Sr2SnO4 [Cmce], (110) surface, 13.0 Å film
functional: HSE06 hybrid DFT
computed band gap: 4.00 eV
experiment: bulk Sr2SnO4 (Cmce): optical gap 4.6 eV (roughly, at an unstated temperature, by optical absorption)

CuHfSc [P4/nmm, no. 129]
functional: r2SCAN meta-GGA
volume: 19.2 Å³/atom

CuInMgPt [F-43m, no. 216], substitutional palladium on the copper site, 1 in 8
functional: r²SCAN+rVV10
density of states within about 0.4 eV of the Fermi level: 0.296 states/eV per atom

In2GaAs3 [Cmc21], (100) surface, 12.3 Å film
functional: rMS-RPBEl
remark: doubtful: it includes the strain energy of another functional's geometry
surface energy: 0.36 J/m2

Cs2PdS2 [Immm], (010) surface, 11.0 Å film
functional: HSE12s
computed smallest direct gap: 1.851 eV

Co4Ni3 [Immm]
functional: vdW-DF-cx
magnetic moment: 1.21 μB/atom

CdI2, neutral Cd vacancy in a sheet, 36-atom cell
functional: r2SCAN meta-GGA
net spin moment of the cell: 2 μB
largest spin moment on one atom: 0.174 μB

Ba3MnO9Sn2 [P-3m1, no. 164], substitutional lead on the tin site, 1 in 4
functional: DFT (PBEsol)
net spin moment of the cell: 6 μB
largest spin moment on one atom: 2.517 μB

AlCu2, (10-10) thin film, about 11 Å thick ({211} on the underlying cubic axes)
functional: TASK
work function: 4.31 eV

Ga2Nb3Ti(010) surface [Cmmm, no. 65], 13.0 Å film
functional: vdW-DF2
remark: doubtful: it includes the strain energy of another functional's geometry
surface energy: 1.20 J/m2

SnTi3, (110) thin film, about 10 Å thick, with Si for the outermost Sn
functional: r2SCAN meta-GGA
remark: doubtful
magnetic moment: 0.28 μB/atom

HfN6Ti4Zr [P3m1, no. 156], neutral zirconium vacancy defect, 48-atom cell, from the pure elements
functional: DFT (PBEsol)
formation energy: 3.10 eV